DFT results

| Compound | Space group | Case | Functional | Result | measured |
|---|---|---|---|---|---|
| Ta5Nb | P2/m, no. 10 | +1.2% uniaxial strain along [001] | DFT-PBEsol | unit cell dimension a 2.827 angstrom; cell parameter along the b axis 4.617 angstrom; unit-cell edge length c 8.143 angstrom; mass per unit volume 15.59 g/cc; mean nearest-neighbor separation 2.826 angstrom; minimum first-shell coordination distance d_min of Ta 2.825 angstrom | - |
| Ta2AsP | P-6m2 | - | DFT-PBEsol | unit cell dimension a 3.324 angstrom; unit-cell edge length c 6.780 angstrom; mass per unit volume 11.97 g/cc; mean nearest-neighbor separation 2.538 angstrom; minimum first-shell coordination distance d_min of As 2.606 angstrom; distance from As to its farthest first-shell neighbor 2.606 angstrom | - |
| ZrSSe | P3m1 | - | PBE+D3(BJ) | unit cell dimension a 3.687 angstrom; unit-cell edge length c 5.884 angstrom; mass per unit volume 4.847 g/cc; mean nearest-neighbor separation 2.598 angstrom | - |
| Ti3PdSi4 | Pm, no. 6 | +1% biaxial strain in the (001) plane | DFT-r2SCAN | unit cell dimension a 4.989 angstrom; cell parameter along the b axis 3.705 angstrom; unit-cell edge length c 6.453 angstrom; mass per unit volume 5.044 g/cc; mean nearest-neighbor separation 2.482 angstrom; minimum first-shell coordination distance d_min of Pd 2.504 angstrom | - |
| CoNiAs2 | P-3m1, no. 164 | -0.8% uniaxial strain along [11-20] | DFT-PBE | unit cell dimension a 3.611 angstrom; unit-cell edge length c 5.024 angstrom; mass per unit volume 7.874 g/cc; mean nearest-neighbor separation 2.416 angstrom; minimum first-shell coordination distance d_min of Ni 2.453 angstrom; distance from Ni to its farthest first-shell neighbor 2.512 angstrom | - |
| ordered Si0.5Ge0.25Sn0.25 | P3m1, no. 156 | -2.25% uniaxial strain along [1-100] | DFT-PBEsol | unit cell dimension a 3.987 angstrom; unit-cell edge length c 6.757 angstrom; mass per unit volume 4.347 g/cc; mean nearest-neighbor separation 2.441 angstrom; minimum first-shell coordination distance d_min of Si 2.398 angstrom; distance from Si to its farthest first-shell neighbor 2.596 angstrom | - |
| Ce2YLuO6 | P3m1 | - | DFT-PBEsol | unit cell dimension a 3.697 angstrom; unit-cell edge length c 11.68 angstrom; mass per unit volume 7.687 g/cc; mean nearest-neighbor separation 2.271 angstrom | - |
| HfTiSe2Te2 | - | two-dimensional structure, +1.2% uniaxial strain in its plane, at right angles to a shortest lattice vector | DFT-PBE | unit cell dimension a 3.707 angstrom; cell parameter along the b axis 6.630 angstrom; mean nearest-neighbor separation 2.683 angstrom; thickness t measured between outermost atomic centres 3.624 angstrom; minimum first-shell coordination distance d_min of Ti 2.609 angstrom; distance from Ti to its farthest first-shell neighbor 2.799 angstrom | - |
| Au2ZnGeS4 | I-42m | - | DFT-PBEsol | unit cell dimension a 5.368 angstrom; unit-cell edge length c 11.51 angstrom; mass per unit volume 6.613 g/cc; mean nearest-neighbor separation 2.326 angstrom | - |
| tantalum monocarbide | P63/mmc, no. 194 | at 10 GPa | DFT-PBE | unit cell dimension a 3.094 angstrom; unit-cell edge length c 5.517 angstrom; mass per unit volume 14.01 g/cc; mean nearest-neighbor separation 2.257 angstrom; ⟨d_NN⟩ (Ta site, 6-fold coordination) 2.257 angstrom | TaC (NaCl type, Fm-3m) at ambient pressure: density = 14.5 g/cm³ (X-ray density) |
| ordered Sn0.5Si0.5O2 | Pmn21, no. 31 | -1% biaxial strain in the (001) plane | DFT-PBE | unit cell dimension a 2.956 angstrom; cell parameter along the b axis 9.093 angstrom; unit-cell edge length c 4.522 angstrom; mass per unit volume 5.759 g/cc; mean nearest-neighbor separation 1.871 angstrom; minimum first-shell coordination distance d_min of O 1.785 angstrom | - |
| cubic trisilicon tetranitride | - | - | DFT-PBE | unit cell dimension a 7.790 angstrom; mass per unit volume 3.942 g/cc; mean nearest-neighbor separation 1.817 angstrom | a = 7.734 Å (γ (cubic spinel), synchrotron radiation), density = 3.93 g/cm³ (γ, powder, X-ray density, X-ray diffraction) |
| SnGe3Si2N8 | Pm, no. 6 | +1.6% uniaxial strain along [100] | DFT-PBEsol | unit cell dimension a 8.153 angstrom; cell parameter along the b axis 3.071 angstrom; unit-cell edge length c 8.035 angstrom; mass per unit volume 4.821 g/cc; mean nearest-neighbor separation 1.801 angstrom; minimum first-shell coordination distance d_min of Si 1.739 angstrom | - |
| Fe2Pt3Ni3 | P4mm, no. 99 | +1% biaxial strain in the (001) plane | DFT-PBEsol | unit cell dimension a 3.785 angstrom; unit-cell edge length c 7.067 angstrom; mass per unit volume 14.32 g/cc; mean nearest-neighbor separation 2.516 angstrom; minimum first-shell coordination distance d_min of Pt 2.544 angstrom; distance from Pt to its farthest first-shell neighbor 2.749 angstrom | - |
| Hf2Nb2Mo2C5 | Cm | +1.6% biaxial strain in the (001) plane | DFT-r2SCAN | unit cell dimension a 5.632 angstrom; cell parameter along the b axis 9.534 angstrom; unit-cell edge length c 5.502 angstrom; mass per unit volume 9.561 g/cc; mean nearest-neighbor separation 2.125 angstrom; minimum first-shell coordination distance d_min of Nb 2.105 angstrom | - |
| NaLiAs2F12 | R-3m, no. 166 | - | DFT-PBE | unit cell dimension a 5.548 angstrom; unit-cell edge length c 27.95 angstrom; mass per unit volume 2.726 g/cc; mean nearest-neighbor separation 1.823 angstrom | - |
| Ge2SiN4 | R3m, no. 160 | - | DFT-PBEsol | unit cell dimension a 5.723 angstrom; unit-cell edge length c 14.00 angstrom; mass per unit volume 5.755 g/cc; mean nearest-neighbor separation 1.872 angstrom | - |
| AlB3N2As2 | Pmm2, no. 25 | - | rev-vdW-DF2 | unit cell dimension a 3.162 angstrom; cell parameter along the b axis 6.275 angstrom; unit-cell edge length c 5.499 angstrom; mass per unit volume 3.611 g/cc; mean nearest-neighbor separation 1.633 angstrom | - |
| Ge2SbInTe5 | P3m1, no. 156 | +1.2% biaxial strain in the (0001) plane | r2SCAN+rVV10 | unit cell dimension a 4.289 angstrom; unit-cell edge length c 33.60 angstrom; mass per unit volume 6.327 g/cc; mean nearest-neighbor separation 2.925 angstrom; minimum first-shell coordination distance d_min of Sb 2.980 angstrom; distance from Sb to its farthest first-shell neighbor 3.231 angstrom | unstrained Ge2SbInTe5 (trigonal, P-3m1): density = 6.4356 g/cm³ (X-ray density from lattice parameters) |
| BaGa2H2 | P-3m1, no. 164 | +1.5% uniaxial strain along [0001] | DFT-r2SCAN | unit cell dimension a 4.504 angstrom; unit-cell edge length c 5.031 angstrom; mass per unit volume 5.237 g/cc; mean nearest-neighbor separation 1.879 angstrom; minimum first-shell coordination distance d_min of Ba 2.688 angstrom; distance from Ba to its farthest first-shell neighbor 2.688 angstrom | unstrained BaGa2H2 (P-3m1): a = 4.529, c = 4.899 Å |
| 8H-carborundum | - | -0.8% biaxial strain in the (0001) plane | DFT-PBE | unit cell dimension a 3.075 angstrom; unit-cell edge length c 20.31 angstrom; mass per unit volume 3.202 g/cc; mean nearest-neighbor separation 1.887 angstrom; minimum first-shell coordination distance d_min of Si 1.886 angstrom; distance from Si to its farthest first-shell neighbor 1.904 angstrom | unstrained SiC (8H, P63mc): a = 3.079, c = 20.147 Å; unstrained SiC (moissanite, P63mc): density = 3.22 g/cm³ (single crystal) |
| double perovskite Ba2NiMoO6 | - | at 4.5 GPa | DFT-PBE | unit cell dimension a 8.030 angstrom; mass per unit volume 6.739 g/cc; mean nearest-neighbor separation 2.129 angstrom; ⟨d_NN⟩ (Ni site, 6-fold coordination) 2.082 angstrom | Ba2NiMoO6 (Fm-3m) at ambient pressure: a = 8.049 Å (diffraction) |
| MoCo | R-3m | +1.5% biaxial strain in the (0001) plane | DFT-PBE | unit cell dimension a 2.714 angstrom; unit-cell edge length c 12.88 angstrom; mass per unit volume 9.396 g/cc; mean nearest-neighbor separation 2.657 angstrom; minimum first-shell coordination distance d_min of Mo 2.657 angstrom; distance from Mo to its farthest first-shell neighbor 2.714 angstrom | - |
| AuZn2 | I4/mmm, no. 139 | +0.75% uniaxial strain along [110] | DFT-PBEsol | unit cell dimension a 3.311 angstrom; unit-cell edge length c 8.223 angstrom; mass per unit volume 12.08 g/cc; mean nearest-neighbor separation 2.694 angstrom; minimum first-shell coordination distance d_min of Au 2.713 angstrom; distance from Au to its farthest first-shell neighbor 2.731 angstrom | - |